First-principles data

We ran DFT-PBEsol on the (1 1 1) nickel disilicide surface [Fm-3m] (film thickness 12.4 Å) and found that its WF is 4.56 eV. In experiments on NiSi2 (Fm-3m), the work function is 5.03 eV.
We ran DFT-PBEsol on a (101)-cut slab of cobalt distannide (thickness ≈ 8 Å, Bi substituted for the outermost Sn) and found that its WF is 4.11 eV.
We ran vdW-DF on the (0 0 1) fcc elemental silver surface (film thickness 6.1 Å) and found that its WF is 4.11 eV. In experiments on the (001) surface of Ag (Fm-3m), the work function is 4.64 eV (fcc, single crystal, (001) face).
We ran DFT-r2SCAN on the (0 1 0) ordered Ta0.5Nb0.5 surface [Cmmm] (film thickness 18.6 Å) and found that its WF is 4.70 eV.
When the (0001) surface of dhcp Al [P63/mmc] (4.7 Å film) is calculated with DFT-PBEsol, the WF is 4.27 eV. Measurements on Al (phase not stated) find a work function of 4.28 eV (polycrystal or average over low-index faces).
When an ultrathin sheet of HfSeTe [P3m1] (2-layer) is calculated with PBE+D3(BJ) (remark: doubtful), the WF is 4.86 eV.
We ran DFT (LDA) on an ultrathin sheet of 2H-niobium diselenide (3-layer) and found that its WF is 5.87 eV. Experiment gives NbSe2 (P63/mmc) a work function of 5.9 eV.
We ran rev-vdW-DF2 on the (0 1 0) ordered ZrSi0.5Ge0.5 surface [P21/m] (film thickness 7.7 Å) and found that its WF is 3.80 eV.